{"compound": "monoclinic Ba2BiPbO6", "space_group": "C2/m, no. 12", "method": "DFT (PBE)", "average DOS within approximately ±0.2 eV of the Fermi level [states/eV per atom]": 0.114}
{"compound": "orthorhombic SrY2CoO5", "space_group": "Immm, no. 71", "system": "+2.4% (001) biaxial strain", "method": "DFT (PBEsol)", "average DOS within approximately ±0.2 eV of the Fermi level [states/eV per atom]": 0.196, "spin polarization near E_F [%]": -55.04, "strain-induced change in total energy [meV atom⁻¹]": 12.98, "mean biaxial stress (tension positive) [GPa]": 6.500}
{"compound": "C15 CaAl2", "space_group": "Fd-3m", "method": "DFT (PBE)", "average DOS within approximately ±0.2 eV of the Fermi level [states/eV per atom]": 0.459, "G_H [GPa]": 42.40, "VRH-averaged elastic modulus E [GPa]": 101.6, "single-crystal elastic constant C11 [GPa]": 111.4, "single-crystal elastic constant C12 [GPa]": 28.26, "single-crystal elastic constant C44 [GPa]": 42.95, "lab value": "Young's modulus = 85.5 GPa (nanoindentation), C11 = 97 GPa"}
{"compound": "orthorhombic In3Sn2", "space_group": "Fmmm, no. 69", "method": "LAK", "average DOS within approximately ±0.2 eV of the Fermi level [states/eV per atom]": 0.476}
{"compound": "GeSiCSn", "space_group": "Pmm2", "method": "DFT (PBEsol)", "average DOS within approximately ±0.2 eV of the Fermi level [states/eV per atom]": 0.315, "average Fermi velocity [10⁵ m/s]": 7.909}
{"compound": "monoclinic PtPd2Ni3Si3", "space_group": "Pm, no. 6", "method": "optB88-vdW", "average DOS within approximately ±0.2 eV of the Fermi level [states/eV per atom]": 0.246}
{"compound": "orthorhombic NiCu", "space_group": "Pmmn, no. 59", "system": "+1.5% (001) biaxial strain", "method": "PW91", "average DOS within approximately ±0.2 eV of the Fermi level [states/eV per atom]": 0.958, "average Fermi velocity [10⁵ m/s]": 2.339}
{"compound": "trigonal Pt2NiSi6", "space_group": "P-3m1, no. 164", "method": "DFT-LDA", "average DOS within approximately ±0.2 eV of the Fermi level [states/eV per atom]": 0.291}
{"compound": "monoclinic Sn3Ge5", "space_group": "Cm, no. 8", "system": "sheared by +6.75% between the [010] and [100] axes", "method": "LAK", "average DOS within approximately ±0.2 eV of the Fermi level [states/eV per atom]": 0.093}
{"compound": "A15 Zr3Au", "system": "+2% (110) biaxial strain", "method": "DFT (PBE)", "average DOS within approximately ±0.2 eV of the Fermi level [states/eV per atom]": 1.102, "strain-induced change in total energy [meV atom⁻¹]": 9.148, "mean biaxial stress (tension positive) [GPa]": 3.431}
{"compound": "rhombohedral AlAg", "space_group": "R-3m, no. 166", "method": "DFT-LDA", "average DOS within approximately ±0.2 eV of the Fermi level [states/eV per atom]": 0.330}
{"compound": "SnMoS4", "space_group": "P3m1", "system": "at 4 GPa", "method": "DFT-LDA", "average DOS within approximately ±0.2 eV of the Fermi level [states/eV per atom]": 0.200}